{"formula": "Co4W2NbZrTa4", "sg": "Amm2, orthorhombic", "case": "(001) biaxial strain, ε_∥ = +1.5%, ε_⊥ = 0", "xc": "PET-OMAD-S (machine-learned potential)", "remark": "without LO-TO splitting", "highest-frequency Γ mode without LO–TO splitting [cm-1]": 282}
{"formula": "Al2Sc3N5", "sg": "R-3m, rhombohedral", "case": "(0001) biaxial strain, ε_∥ = +3%, ε_⊥ = 0", "xc": "SCAN0", "theoretical lowest direct bandgap [eV]": 3.996}
{"formula": "Ge2N2O", "sg": "Cmc21, orthorhombic", "case": "under uniaxial strain of +2% in the [010] direction", "xc": "DFT (PBEsol)", "softest optical mode frequency at q = 0 (negative if unstable) [cm-1]": 136.9, "mean high-frequency relative permittivity": 4.159, "polarization-averaged long-wavelength refractive index": 2.039, "observed": "Ge2N2O (phase not stated): refractive index = 1.8 (film, GeO2 layer nitrided by long ammonia anneal)"}
{"formula": "Ag2Ba2S2Se", "sg": "C2/m, monoclinic", "case": "(001) in-plane biaxial strain of -1.5%", "xc": "DFT-LDA", "strain energy per atom [meV/atom]": 4.161, "mean in-plane stress σ_∥ (positive = tensile) [GPa]": -1.690}
{"formula": "AlZn3", "sg": "P-6m2, hexagonal", "xc": "DFT (r2SCAN)", "density of states N(E) averaged over approximately E_F ± 0.2 eV [states/eV per atom]": 0.370, "Drude plasma energy ħω_p averaged over directions [eV]": 9.999, "basal-plane Drude plasma energy ħω_p [eV]": 9.148, "c-axis unscreened plasma energy [eV]": 11.51, "mean ρ_0 × λ over crystal directions [10⁻¹⁶ Ω m²]": 6.661, "(ρλ)_ab [10⁻¹⁶ Ω m²]": 7.414}
{"formula": "RhMo", "sg": "Cmmm, orthorhombic", "xc": "DFT (PBEsol)", "remark": "doubtful: it relaxed to a cell whose proportions differ from the given one's by over 8%", "room-temperature resistivity [μΩ-cm]": 6.2}
{"formula": "AlNaS2", "sg": "P-4m2, tetragonal", "xc": "DFT-LDA", "softest optical mode frequency at q = 0 (negative if unstable) [cm-1]": 92.15}
{"formula": "CdNi2Pt3", "sg": "P4/mmm, tetragonal", "xc": "PET-OMat-S (machine-learned potential)", "V/N [A^3/atom]": 14.7}
{"formula": "AuNaSe2", "sg": "C2/m, monoclinic", "xc": "PET-OMAD-S (machine-learned potential)", "V/N [A^3/atom]": 25.6, "observed": "AuNaSe2 (P21/c): volume = 23.74 Å³/atom (diffraction)"}
{"formula": "Be2PN3", "sg": "Cmc21, orthorhombic", "case": "under uniaxial strain of +1.5% in the [001] direction", "xc": "rMS-RPBEl", "V/N [A^3/atom]": 8.1}
{"formula": "In4N2AsSb", "sg": "Pmm2, orthorhombic", "xc": "DFT (r2SCAN)", "theoretical E_g [eV]": 0.00}
{"formula": "NbAlO4", "sg": "I-4m2, tetragonal", "case": "(001) in-plane biaxial strain of -2%", "xc": "hybrid DFT (HSE06)", "theoretical E_g [eV]": 3.01}
{"formula": "Sr4Ba", "sg": "R-3m, rhombohedral", "xc": "DFT (r2SCAN)", "remark": "doubtful", "phonon-limited basal-plane resistivity at 300 K [μΩ-cm]": 64.70, "c-axis electron-phonon resistivity at 300 K [μΩ-cm]": 55.20, "dimensionless electron–phonon coupling λ_el-ph": 0.240, "conduction-electron mean free path at 300 K [nm]": 8.536}
{"formula": "V2WS2Se4", "sg": "Cm, monoclinic", "xc": "DFT (r2SCAN)", "net spin moment [Bohr magnetons per atom]": 0.19}
{"formula": "stannite-type SnZnAg2S4", "xc": "DFT (PBEsol)", "V/N [A^3/atom]": 22.2}
{"formula": "Sr3BaO4", "sg": "Pm-3m, cubic", "case": "(001) in-plane biaxial strain of +1%", "xc": "HISS", "remark": "without LO-TO splitting", "highest-frequency Γ mode without LO–TO splitting [cm-1]": 325}
{"formula": "Pb2GeSi", "sg": "P3m1, trigonal", "xc": "DFT (PBEsol)", "remark": "without LO-TO splitting", "highest-frequency Γ mode without LO–TO splitting [cm-1]": 430}
{"formula": "Au2CaSi", "sg": "R-3m, rhombohedral", "xc": "r2SCAN+SOC", "density of states N(E) averaged over approximately E_F ± 0.2 eV [states/eV per atom]": 0.355, "mean Fermi speed [10⁵ m/s]": 8.450}
{"formula": "BaS2", "sg": "I4/mcm, tetragonal", "xc": "DFT-LDA", "V/N [A^3/atom]": 25.9, "observed": "BaS2 (C2/c): volume = 29.04 Å³/atom (diffraction)"}
{"formula": "Cs2NaInI4", "sg": "P2/m", "xc": "DFT (r2SCAN)", "electron band mass [m₀]": 0.57}
{"formula": "AlSc3N4", "sg": "Pmmn, orthorhombic", "xc": "DFT (PBEsol)", "theoretical density [g cm⁻³]": 4.320, "nearest-neighbor distance averaged over all atoms [Å]": 2.153, "lattice parameter a [Å]": 3.077, "length of lattice vector b [Å]": 4.419, "lattice constant c [Å]": 12.32, "mean Al-site bond distance (CN = 6) [Å]": 2.121}
{"formula": "Sr4Bi2O", "sg": "I4/mmm", "xc": "DFT (PBEsol)", "theoretical E_g [eV]": 0.79}
{"formula": "2H-MoTe2", "sg": "P63/mmc", "case": "+1% biaxial strain in the (0001) plane", "xc": "r2SCAN+rVV10", "strain energy per atom [meV/atom]": 2.242, "mean in-plane stress σ_∥ (positive = tensile) [GPa]": 1.502}
{"formula": "In2Si2S3O3", "sg": "P1", "case": "-1% uniaxial strain along [001]", "xc": "DFT (PBEsol)", "remark": "without LO-TO splitting", "highest-frequency Γ mode without LO–TO splitting [cm-1]": 856}